DFT results

With r2SCAN, quasi-harmonic to first order, we obtain for ScMnCo2 in Fm-3m an average linear CTE at 300 K (r2SCAN) of 13.8 10⁻⁶/K, a r²SCAN mean coefficient of linear thermal expansion (CLTE) between 300 and 1000 K of 15.4 10⁻⁶/K, an average Grüneisen parameter at 300 K (r2SCAN) of 1.85 and a thermal pressure coefficient αK_T at 300 K calculated with r²SCAN of 5.40 MPa/K. Calculations on AlNbO3 in P-6m2 with r2SCAN, quasi-harmonic to first order yield an average linear CTE at 300 K (r2SCAN) of 5.0 10⁻⁶/K, a r²SCAN mean coefficient of linear thermal expansion (CLTE) between 300 and 1000 K of 6.5 10⁻⁶/K, an average Grüneisen parameter at 300 K (r2SCAN) of 1.31, a thermal pressure coefficient αK_T at 300 K calculated with r²SCAN of 3.60 MPa/K, an α_a (300 K, r2SCAN) of 2.5 10⁻⁶/K and an α_b (300 K, r2SCAN) of 2.5 10⁻⁶/K. Calculations on Sr₄Re₆O₁₉ in I23 with r2SCAN, quasi-harmonic to first order yield an average linear CTE at 300 K (r2SCAN) of 4.8 10⁻⁶/K, a r²SCAN mean coefficient of linear thermal expansion (CLTE) between 300 and 1000 K of 5.7 10⁻⁶/K, an average Grüneisen parameter at 300 K (r2SCAN) of 0.78 and a thermal pressure coefficient αK_T at 300 K calculated with r²SCAN of 1.85 MPa/K. Calculations on La2O2(O2) in C2/m with r2SCAN, quasi-harmonic to first order yield an average linear CTE at 300 K (r2SCAN) of 9.6 10⁻⁶/K, a r²SCAN mean coefficient of linear thermal expansion (CLTE) between 300 and 1000 K of 10.5 10⁻⁶/K, an average Grüneisen parameter at 300 K (r2SCAN) of 1.60, a thermal pressure coefficient αK_T at 300 K calculated with r²SCAN of 3.56 MPa/K, an α_a (300 K, r2SCAN) of 10.2 10⁻⁶/K and an α_b (300 K, r2SCAN) of 2.4 10⁻⁶/K. Calculations on CaAl₂O₄ in P2₁/c with r2SCAN, quasi-harmonic to first order yield an average linear CTE at 300 K (r2SCAN) of 8.7 10⁻⁶/K, a r²SCAN mean coefficient of linear thermal expansion (CLTE) between 300 and 1000 K of 10.3 10⁻⁶/K, an average Grüneisen parameter at 300 K (r2SCAN) of 0.96 and a thermal pressure coefficient αK_T at 300 K calculated with r²SCAN of 2.19 MPa/K. Experiment gives CaAl2O4 (P21/c) a linear thermal expansion coefficient of 6.8 10⁻⁶/K (273 to 1473 K). With r2SCAN, quasi-harmonic to first order, we obtain for Cu₄Cd₂Zn in R3̄ an average linear CTE at 300 K (r2SCAN) of 19.8 10⁻⁶/K, an average Grüneisen parameter at 300 K (r2SCAN) of 2.35 and a thermal pressure coefficient αK_T at 300 K calculated with r²SCAN of 6.55 MPa/K. Calculations on ScAsO₄ in Cmmm with r2SCAN, quasi-harmonic to first order yield an average linear CTE at 300 K (r2SCAN) of 6.1 10⁻⁶/K, a r²SCAN mean coefficient of linear thermal expansion (CLTE) between 300 and 1000 K of 7.7 10⁻⁶/K, an average Grüneisen parameter at 300 K (r2SCAN) of 1.25 and a thermal pressure coefficient αK_T at 300 K calculated with r²SCAN of 3.50 MPa/K. With r2SCAN, quasi-harmonic to first order, we obtain for hexagonal ErGaO₃ an average linear CTE at 300 K (r2SCAN) of 7.6 10⁻⁶/K, a r²SCAN mean coefficient of linear thermal expansion (CLTE) between 300 and 1000 K of 8.9 10⁻⁶/K, an average Grüneisen parameter at 300 K (r2SCAN) of 1.49, a thermal pressure coefficient αK_T at 300 K calculated with r²SCAN of 4.00 MPa/K, an α_a (300 K, r2SCAN) of 11.4 10⁻⁶/K and an α_b (300 K, r2SCAN) of 11.4 10⁻⁶/K. With r2SCAN, quasi-harmonic to first order, we obtain for Lu₃Au₃Bi₄ in I4̄3d an average linear CTE at 300 K (r2SCAN) of 15.3 10⁻⁶/K, a r²SCAN mean coefficient of linear thermal expansion (CLTE) between 300 and 1000 K of 15.5 10⁻⁶/K, an average Grüneisen parameter at 300 K (r2SCAN) of 2.23 and a thermal pressure coefficient αK_T at 300 K calculated with r²SCAN of 3.62 MPa/K. With r2SCAN, quasi-harmonic to first order, we obtain for BeBO₃ in P2₁/c an average linear CTE at 300 K (r2SCAN) of 1.3 10⁻⁶/K, a r²SCAN mean coefficient of linear thermal expansion (CLTE) between 300 and 1000 K of 3.9 10⁻⁶/K, an average Grüneisen parameter at 300 K (r2SCAN) of 0.11 and a thermal pressure coefficient αK_T at 300 K calculated with r²SCAN of 0.23 MPa/K. With r2SCAN, quasi-harmonic to first order, we obtain for Tm in Fm3̄m an average linear CTE at 300 K (r2SCAN) of 9.1 10⁻⁶/K, a r²SCAN mean coefficient of linear thermal expansion (CLTE) between 300 and 1000 K of 10.2 10⁻⁶/K, an average Grüneisen parameter at 300 K (r2SCAN) of 0.77 and a thermal pressure coefficient αK_T at 300 K calculated with r²SCAN of 1.09 MPa/K. As measured, Tm (close-packed, P63/mmc) has a Grüneisen parameter of 1.1. As measured, Tm (hcp, P63/mmc) has a linear thermal expansion coefficient of 13.3 10⁻⁶/K. Calculations on SbICl2 in Pnma with r2SCAN+rVV10, quasi-harmonic to first order yield an average linear CTE at 300 K (r2SCAN) of 54.4 10⁻⁶/K, an average Grüneisen parameter at 300 K (r2SCAN) of 1.27 and a thermal pressure coefficient αK_T at 300 K calculated with r²SCAN of 1.53 MPa/K. With r2SCAN, quasi-harmonic to first order, we obtain for LaAlTeO₆ in P312 an average linear CTE at 300 K (r2SCAN) of 4.1 10⁻⁶/K, a r²SCAN mean coefficient of linear thermal expansion (CLTE) between 300 and 1000 K of 5.4 10⁻⁶/K, an average Grüneisen parameter at 300 K (r2SCAN) of 0.78 and a thermal pressure coefficient αK_T at 300 K calculated with r²SCAN of 1.78 MPa/K. With r2SCAN, quasi-harmonic to first order, we obtain for BaLa₂ZnO₅ in I4/mcm an average linear CTE at 300 K (r2SCAN) of 13.8 10⁻⁶/K, a r²SCAN mean coefficient of linear thermal expansion (CLTE) between 300 and 1000 K of 14.8 10⁻⁶/K, an average Grüneisen parameter at 300 K (r2SCAN) of 2.05 and a thermal pressure coefficient αK_T at 300 K calculated with r²SCAN of 4.78 MPa/K. Calculations on Sc₂Fe₃Co in P4₃32 with r2SCAN, quasi-harmonic to first order yield an average linear CTE at 300 K (r2SCAN) of 9.4 10⁻⁶/K, a r²SCAN mean coefficient of linear thermal expansion (CLTE) between 300 and 1000 K of 10.0 10⁻⁶/K, an average Grüneisen parameter at 300 K (r2SCAN) of 1.34 and a thermal pressure coefficient αK_T at 300 K calculated with r²SCAN of 3.54 MPa/K. Calculations on CaGeO₃ garnet with r2SCAN, quasi-harmonic to first order yield an average linear CTE at 300 K (r2SCAN) of 8.0 10⁻⁶/K, a r²SCAN mean coefficient of linear thermal expansion (CLTE) between 300 and 1000 K of 9.5 10⁻⁶/K, an average Grüneisen parameter at 300 K (r2SCAN) of 1.18 and a thermal pressure coefficient αK_T at 300 K calculated with r²SCAN of 3.00 MPa/K. In the lab, CaGeO3 (Pnma) shows a linear thermal expansion coefficient of 10.3 10⁻⁶/K (polycrystal, 300 to 525 K, energy-dispersive XRD). Calculations on CrNi in P4/mmm with r2SCAN, quasi-harmonic to first order yield an average linear CTE at 300 K (r2SCAN) of 11.7 10⁻⁶/K, a r²SCAN mean coefficient of linear thermal expansion (CLTE) between 300 and 1000 K of 12.5 10⁻⁶/K, an average Grüneisen parameter at 300 K (r2SCAN) of 1.60 and a thermal pressure coefficient αK_T at 300 K calculated with r²SCAN of 5.31 MPa/K. With r2SCAN, quasi-harmonic to first order, we obtain for TcMn₃Si₄ in R3 an average linear CTE at 300 K (r2SCAN) of 8.5 10⁻⁶/K, a r²SCAN mean coefficient of linear thermal expansion (CLTE) between 300 and 1000 K of 9.1 10⁻⁶/K, an average Grüneisen parameter at 300 K (r2SCAN) of 1.42 and a thermal pressure coefficient αK_T at 300 K calculated with r²SCAN of 4.14 MPa/K. Calculations on FeAlN2 in P-4m2 with r2SCAN, quasi-harmonic to first order yield an average linear CTE at 300 K (r2SCAN) of 2.8 10⁻⁶/K, a r²SCAN mean coefficient of linear thermal expansion (CLTE) between 300 and 1000 K of 4.4 10⁻⁶/K, an average Grüneisen parameter at 300 K (r2SCAN) of 0.60 and a thermal pressure coefficient αK_T at 300 K calculated with r²SCAN of 1.57 MPa/K. Calculations on AlB2-type ScB₂ with r2SCAN, quasi-harmonic to first order yield an average linear CTE at 300 K (r2SCAN) of 6.0 10⁻⁶/K, a r²SCAN mean coefficient of linear thermal expansion (CLTE) between 300 and 1000 K of 8.1 10⁻⁶/K, an average Grüneisen parameter at 300 K (r2SCAN) of 1.27 and a thermal pressure coefficient αK_T at 300 K calculated with r²SCAN of 3.42 MPa/K. In experiments on it, the linear thermal expansion coefficient is 7.1 10⁻⁶/K (293 to 873 K, average over directions). Calculations on LaCuW₂O₈ in P1̄ with r2SCAN, quasi-harmonic to first order yield an average linear CTE at 300 K (r2SCAN) of 5.2 10⁻⁶/K, a r²SCAN mean coefficient of linear thermal expansion (CLTE) between 300 and 1000 K of 6.2 10⁻⁶/K, an average Grüneisen parameter at 300 K (r2SCAN) of 0.57 and a thermal pressure coefficient αK_T at 300 K calculated with r²SCAN of 1.32 MPa/K. Calculations on BaCaLa₂O₂F₆ in P4mm with r2SCAN, quasi-harmonic to first order yield an average linear CTE at 300 K (r2SCAN) of 17.1 10⁻⁶/K, a r²SCAN mean coefficient of linear thermal expansion (CLTE) between 300 and 1000 K of 18.2 10⁻⁶/K, an average Grüneisen parameter at 300 K (r2SCAN) of 2.02 and a thermal pressure coefficient αK_T at 300 K calculated with r²SCAN of 4.55 MPa/K. With r2SCAN, quasi-harmonic to first order, we obtain for K₄ZnSeS₂ in P1̄ an average linear CTE at 300 K (r2SCAN) of 25.8 10⁻⁶/K, an average Grüneisen parameter at 300 K (r2SCAN) of 1.10 and a thermal pressure coefficient αK_T at 300 K calculated with r²SCAN of 1.50 MPa/K. With r2SCAN, quasi-harmonic to first order, we obtain for AuGaO2 in R-3m an average linear CTE at 300 K (r2SCAN) of 8.0 10⁻⁶/K, a r²SCAN mean coefficient of linear thermal expansion (CLTE) between 300 and 1000 K of 9.3 10⁻⁶/K, an average Grüneisen parameter at 300 K (r2SCAN) of 1.49 and a thermal pressure coefficient αK_T at 300 K calculated with r²SCAN of 4.05 MPa/K.